First-principles data

With MACE-MPA-0+D3(BJ) (machine-learned potential), we obtain for rhombohedral YSc2In2N5 (R-3m, #166) a C44 of 99.84 GPa, a Poisson's ratio (Hill) of 0.247, a longitudinal wave speed cL in a polycrystal of 7.051 km s⁻¹, a transverse acoustic velocity vT in polycrystalline form of 4.088 km s⁻¹ and a Debye temperature from elastic constants of 583.8 K.
With r2SCAN+rVV10, we obtain for rhombohedral InAlO3 (R3c, #161) an orientationally averaged effective hole mass (harmonic average) of 2.780 m0.
Calculations on GaB2N2Sb (Cm) with PET-OMAD-S (machine-learned potential) yield a lowest Γ-point phonon frequency excluding acoustic modes (imaginary reported as negative) of 77.92 cm-1.
With DFT-LDA, we obtain for TaNb7C8 (P2/m) (+2% biaxial strain in the (001) plane) a calculated energy band gap of 0.00 eV.
With HSE06@PBE, we obtain for 2H-gallium monosulfide a calculated Eg^dir of 2.542 eV. Measurements on it find a smallest direct gap of 3.05 eV.
Calculations on trigonal GaB3N2P2 (P3m1, #156) with GFN1-xTB (tight binding) (remark: doubtful: the gap is so narrow that the bands may be crossed or inverted) yield a calculated energy band gap of 0.08 eV.
Calculations on L12 Pd3Fe (Pm-3m) with revPBE yield a Debye temperature from elastic constants of 344.7 K.
Calculations on monoclinic PbPt3S4Se4 (P2/m, #10) with rVV10 yield a formation energy per atom of -0.29 eV atom⁻¹.
With GW (G₀W₀@PBE), we obtain for w-aluminium nitride (uniaxial [11-20] strain of +2%, laterally clamped) a calculated energy band gap of 5.24 eV. Measurements on unstrained AlN (hexagonal, P63mc) find a band gap of 6.28 eV (0 K).
Calculations on tetragonal Na2Zn2CSe (P4mm, #99) with DFT (r2SCAN) yield an electron effective mass m* of 0.15 m0.
With DFT (PBEsol), we obtain for Nb2CAs MAX phase (+2.4% (0001) biaxial strain) a calculated energy band gap of 0.00 eV. Measurements on unstrained Nb2CAs (P63/mmc) find a band gap of 0 eV (a metal, no gap).
With revTPSS, we obtain for monoclinic Mg2ZnO3 (C2/m, #12) (C2/m ordered phase, 44% dissimilar pairs) (remark: doubtful: it includes the strain energy of another functional's geometry) a formation energy per atom of -2.31 eV atom⁻¹.
With DFT (PBEsol), we obtain for hexagonal Ta2Nb2VMoN6 (P-6, #174) (uniaxial strain ∥ [0001]: +3%) a strain energy Es of 15.55 meV atom⁻¹ and a uniaxial stress (+ tensile, − compressive) of 15.19 GPa.
Calculations on tetragonal TiTaMo2 (P4/mmm, #123) with DFT (PBE) yield a density of states within about 0.2 eV of the Fermi energy of 1.274 states/eV per atom, a mean carrier speed at the Fermi energy of 4.370 10⁵ m/s, a polycrystalline shear modulus in the Voigt-Reuss-Hill approximation of 34.67 GPa, a VRH Young's modulus of 98.22 GPa, a C11 of 274.8 GPa and a C12 of 157.7 GPa.
With PBE+U, we obtain for tetragonal ordered SrZr0.5Ti0.5O3 (I4/m, #87) a calculated energy band gap of 2.80 eV.
With DFT (PBEsol), we obtain for Heusler Ru2FeSn (-2.4% (001) biaxial strain) a net spin moment of 1.02 Bohr magnetons per atom. Experiment gives unstrained Ru2FeSn (Heusler, Fm-3m) a saturation moment per atom of 0.825 μB (77 K, in a field of 7 kOe).